{"formula": "Hf₃S₂SeTe₃", "sg": "P31m, No. 157", "case": "nanosheet, 1-layer", "xc": "HSE06+D3(BJ)", "computed band gap [eV]": 0.50}
{"formula": "CoAl₆Ge₂", "sg": "P-62m, No. 189", "xc": "r²SCAN", "computed band gap [eV]": 0.00}
{"formula": "Cd5Se4Te", "sg": "I-4", "case": "(100) surface, 4.9 Å film", "xc": "HSE03", "computed band gap [eV]": 2.08, "experiment": "CdSe0.8Te0.2 (alloy, P63mc): band gap = 1.56 eV (film, optical absorption)"}
{"formula": "Ti5Ni3", "sg": "P4/mmm", "case": "(110) surface, 8.4 Å film", "xc": "HSE06", "computed band gap [eV]": 0.00}
{"formula": "Ti₆ZnAs₂", "sg": "P-62m, No. 189", "xc": "SCAN+rVV10", "computed band gap [eV]": 0.00}
{"formula": "Sc4N2O3", "sg": "C2/m", "xc": "r²SCAN", "computed band gap [eV]": 2.26}
{"formula": "La4Cu4S7O", "sg": "R3m", "xc": "HSE06", "computed band gap [eV]": 2.63}
{"formula": "MgY₃N", "sg": "R-3c, No. 167", "xc": "r²SCAN+D3(BJ)", "computed band gap [eV]": 0.00}